First-principles data

## In2GaAs2Sb (space group P3m1), +1.8% shear strain between [1-100] and [0001]
r²SCAN results
electronic density of states near the Fermi level (within about 0.2 eV): 0.042 states/eV per atom

## anhydrite (CaSO4) (space group Cmcm)
optB88-vdW results
conduction-band effective mass: 0.52 m_0

## V₂Nb₅C₃N₄ (space group Imm2, No. 44), biaxial ε∥ = -2.4%, (001) plane
PBEsol results
electronic density of states near the Fermi level (within about 0.4 eV): 0.514 states/eV per atom
strain-induced change in total energy: 21.86 meV atom⁻¹
mean in-plane stress (negative in compression): -14.31 GPa

## NiPtFe₂ (space group Pmmm, No. 47), biaxial ε∥ = +1.6%, (010) plane
PBEsol results
a: 2.651 Å
b-axis length: 3.554 Å
lattice parameter c: 5.230 Å
calculated density: 12.32 g cm⁻³
mean nearest-neighbour distance: 2.497 Å
shortest center-to-vertex distance in the Pt coordination polyhedron: 2.615 Å

## PdAg₂P₂O₇ (space group C2/c, No. 15), biaxial ε∥ = +1%, (010) plane
HSE06@PBE results
calculated smallest valence-to-conduction band gap at the same k-point: 3.154 eV

## L21 AlFe₂Mn
LDA results
remark: not the ground state
V/N: 11 A^3/atom

## RuTiCa₂O₆ (space group Pmm2, No. 25)
LDA results
V/N: 11 A^3/atom

## Na2TaNbO6 (space group R3)
PBEsol results
G_Hill: 66.20 GPa
VRH-averaged elastic modulus E: 169.4 GPa
second-order elastic constant C11: 236.4 GPa
second-order elastic constant C12: 74.16 GPa
second-order elastic constant C13: 77.34 GPa

## bcc Fe
PBEsol results
bulk modulus: 228 GPa
observed: bulk modulus 170 GPa (isothermal)

## wurtzite MgTe
PBEsol results
V/N: 33 A^3/atom
observed: volume 33.00 Å³/atom (diffraction)

## GaScP₂O₈ (space group P4̄, No. 81), ε_biax = +2% in the (001) plane, all other strains zero
PBEsol results
remark: doubtful
harmonic average of the effective mass of holes over crystal directions: 4.520 m_0

## LuCsC₂O₆ (space group C2/c, No. 15), +1% strain applied along the [100] axis
PET-OMat-S (machine-learned potential) results
strain-induced change in total energy: 0.159 meV atom⁻¹
uniaxial normal stress (compression negative): 0.330 GPa

## W₅GeSi₉ (space group Fmm2, No. 42)
PBE results
a: 4.587 Å
b-axis length: 22.93 Å
lattice parameter c: 7.904 Å
calculated density: 9.945 g cm⁻³
mean nearest-neighbour distance: 2.611 Å

## SnCdO₂ (space group I4mm, No. 107), lattice fixed to that of MgSnO₂
PBE+D3(BJ) results
mean nearest-neighbour distance: 2.142 Å
Cd-site bond length averaged over the 4 nearest neighbours: 2.247 Å

## SnPbCl₄, freestanding sheet, +1% uniaxial strain along the shortest lattice vector
SevenNet-0 (machine-learned potential) results
strain-induced change in total energy: 0.191 meV atom⁻¹
uniaxial stress as force per unit width (positive for tension): 0.115 N/m

## HgZn₂SeTe₂ (space group P3m1, No. 156)
HSEsol results
calculated band gap: 0.5 eV